{"compound": "rhombohedral Bi", "space_group": "R-3m", "method": "PBEsol", "V/N [A^3/atom]": 34, "experimental value": "volume 35.38 Å³/atom (diffraction)"}
{"compound": "HfInC2", "space_group": "P2/m", "method": "PBEsol", "V/N [A^3/atom]": 13}
{"compound": "Ga3Al3Sb3BiAs2", "space_group": "Cm", "method": "PET-MAD-S 1.6 (machine-learned potential)", "V/N [A^3/atom]": 27}
{"compound": "LuScGaAlO6", "space_group": "R3", "method": "SevenNet-0 (machine-learned potential)", "V/N [A^3/atom]": 11}